DFT results

VAg3 (space group Pm-3m, cubic) was studied in SevenNet-l3i5 (machine-learned potential) (remark: without LO-TO splitting), where its top zone-centre optical mode equals 159 cm⁻¹.

Within MACE-MPA-0 (machine-learned potential), Sc2AgC (space group R-3m, rhombohedral) is found to have a lowest optical-branch frequency at the BZ center (negative for an imaginary mode) of 69.01 cm⁻¹.

Within PBEsol, TiZn (space group P4/nmm, tetragonal) (at the lattice parameters of TiAg) (remark: doubtful) is found to have an average Fermi velocity of 2.792 10⁵ m/s.

KAg2PO4 (space group I-42m, tetragonal) was studied in PBEsol, where its ε(0) equals 11.2.

Within TPSS, Sr2AgZn (space group Amm2, orthorhombic) is found to have a DOS within ~0.2 eV of E_F of 0.675 states/eV per atom and an average Fermi velocity of 4.310 10⁵ m/s.

Within PET-MAD-S 1.6 (machine-learned potential), Ta2W4Mo (space group R-3m, rhombohedral) (uniaxially strained by +1.6% along [0001], zero transverse strain) (remark: without LO-TO splitting) is found to have a top zone-centre optical mode of 202 cm⁻¹.

Within PBEsol, stannite Cu2HgSnSe4 (space group I-42m, tetragonal) is found to have a formation energy from the elements of -0.26 eV/atom.

Within optB88-vdW, double perovskite Ba2ScSbO6 (+1.5% (001) biaxial strain) is found to have a calculated direct band gap of 2.613 eV. As measured, unstrained Ba2ScSbO6 (Fm-3m) has a band gap of 4.2 eV (powder, diffuse reflectance).

GeSb (space group Fm-3m) was studied in PBEsol, where its DOS within ~0.2 eV of E_F equals 0.488 states/eV per atom, its direction-averaged ω_p equals 11.12 eV and its ⟨ρλ⟩ (orientational average) equals 6.161 10⁻¹⁶ Ω m².

SrGeF6 (space group Fm-3m, cubic) was studied in TM, where its formation energy from the elements equals -3.10 eV/atom.

Ti6Cd2Cu (space group Fmmm, orthorhombic) (+0.75% [010] uniaxial strain) was studied in PBEsol, where its DOS within ~0.2 eV of E_F equals 0.839 states/eV per atom, its E_strain equals 0.106 meV atom⁻¹ and its σ_uniaxial (tensile > 0) equals 0.246 GPa.

2H delafossite CuAlO2 (-1.2% (11-20) biaxial strain) was studied in r2SCAN+D3(BJ)-ATM, where its lowest optical-branch frequency at the BZ center (negative for an imaginary mode) equals 68.57 cm⁻¹, its average high-frequency dielectric constant equals 5.284 and its orientationally averaged refractive index in the long-wavelength limit equals 2.299. When unstrained CuAlO2 (R-3m) is measured, the electronic permittivity is 5.1 (single crystal, in the basal plane, fit to refractive-index dispersion from interference fringes).